DFT results

formula  symmetry  system  functional  remark  maximum zone-center phonon frequency (no LO-TO splitting) [cm-1]  expt.
nantokite (CuCl)  -  under biaxial strain of +0.75% in the (110) plane  GFN1-xTB (tight binding)  without LO-TO splitting  217  unstrained CuCl (F-43m): highest zone-centre phonon = 166 cm⁻¹ (4.2 K, inelastic neutron scattering)
WPN$_3$  Amm2, #38  -  MACE-MPA-0 (machine-learned potential)  without LO-TO splitting  985  -
GeSiO$_4$  Cmmm, #65  -  BLYP  without LO-TO splitting  817  -
CsO  Immm, #71  under 2 GPa  LDA  without LO-TO splitting  868  CsO (Immm) at ambient pressure: highest zone-centre phonon = 742 cm⁻¹ (by Raman scattering)